Ca₆S₅Se (C2/m) was studied in DFT-r2SCAN, where its volume equals 23.6 Å³ per atom.
Within DFT-PBEsol, BaN3Cl (P21/m) is found to have a volume of 18.7 Å³ per atom.
Within DFT-PBEsol, InGaY₂N₄ (R3m) (+1.2% axial strain in the [112̄0] direction) is found to have a volume of 15.7 Å³ per atom.
Within DFT-r2SCAN, Ru₂AuGa₄ (I4/mmm) is found to have a volume of 15.7 Å³ per atom.
TiAuAl (Cmcm) was studied in DFT-PBEsol, where its volume equals 15.9 Å³ per atom.
SrTa2S6 (P-31m) was studied in MACE-MPA-0 (machine-learned potential), where its volume equals 25.2 Å³ per atom.
ZnAgCl₃ (P3̄1m) was studied in DFT-r2SCAN, where its volume equals 22.5 Å³ per atom.
CsPSSe2 (Immm) (-1.6% uniaxial strain along [100]) was studied in DFT-HSE06, where its volume equals 35.5 Å³ per atom.
Within DFT-PBEsol, WPt2 (Immm) (+2% biaxial strain in the (001) plane) is found to have a volume of 15.4 Å³ per atom.
CoIn₂ (P4/mmm) was studied in DFT-PBEsol, where its volume equals 18.8 Å³ per atom. As measured, CoIn2 (Fddd) has a volume of 18.46 Å³/atom (diffraction).
Within r²SCAN+SOC, Hg₂PbSSe₂ (P3m1) is found to have a volume of 31.1 Å³ per atom.
Within DFT-r2SCAN, Ba2HfS4 (I4/mmm) (-0.75% biaxial strain in the (001) plane) is found to have a volume of 27.3 Å³ per atom.
YTiSi (P4/nmm) was studied in vdW-DF3-opt1, where its volume equals 20.0 Å³ per atom.
Within AM05, TaNbCo₄Al₆ (I4/mmm) is found to have a volume of 12.9 Å³ per atom.
Cd₂Sc₃InO₈ (R3̄m) was studied in DFT-PBEsol, where its volume equals 13.1 Å³ per atom.
Within MACE-MPA-0 (machine-learned potential), MnCoRhSn (Pmmm) is found to have a volume of 14.6 Å³ per atom.
BaCu2O2 (I41/amd) was studied in DFT-PBEsol, where its volume equals 16.0 Å³ per atom. Measurements on it find a volume of 16.48 Å³/atom (diffraction).
TlInS₂ (R3m) was studied in DFT-r2SCAN, where its volume equals 24.2 Å³ per atom. Experimentally, TlInS2 (P63/mmc) has a volume of 23.63 Å³/atom (diffraction).
Within DFT-r2SCAN, CuAl₅ (P2/m) is found to have a volume of 15.1 Å³ per atom.
NiRhCu₈ (P2/m) was studied in HISS, where its volume equals 11.9 Å³ per atom.
Sc₃Pd₂Zn₃Si (P6̄2m) was studied in DFT-r2SCAN, where its volume equals 17.0 Å³ per atom.
BaSrAl2Ga2O8 (P-3) (+0.5% biaxial strain in the (0001) plane) was studied in r²SCAN+SOC, where its volume equals 14.1 Å³ per atom.
ordered TiSi₀.₇₅Ge₀.₂₅ (Cmmm) was studied in r²SCAN+SOC, where its volume equals 14.8 Å³ per atom.
full-Heusler VRu₂Si (2.5 GPa) was studied in DFT (LDA) (remark: not the ground state), where its volume equals 12.4 Å³ per atom.
Within DFT-HSE06, Tl3TaSe4 (I-43m) is found to have a volume of 32.3 Å³ per atom.
H3BOF4 (P-1) (at 3 GPa) was studied in r²SCAN+D4, where its volume equals 7.9 Å³ per atom. Measurements on H3BOF4 (P-1) at ambient pressure find a volume of 9.84 Å³/atom (diffraction).
Within vdW-DF, Cs₃KAu₂P₂ (Pm) is found to have a volume of 35.7 Å³ per atom.
Within DFT (LDA), CaZnSn (P6₃/mmc) is found to have a volume of 22.7 Å³ per atom. When CaZnSn (P63mc) is measured, the volume is 23.86 Å³/atom (diffraction).
Within DFT-PBEsol, Pb2SeTe (Pmm2) is found to have a volume of 31.3 Å³ per atom.
Li2GaScO4 (P2/m) was studied in MACE-MPA-0 (machine-learned potential), where its volume equals 9.8 Å³ per atom.
Zr₂CoNi (P2₁/m) (12 GPa) was studied in HISS, where its volume equals 15.0 Å³ per atom.
Within DFT-HSE06, HgIn₄P₄Se (R3m) is found to have a volume of 26.3 Å³ per atom.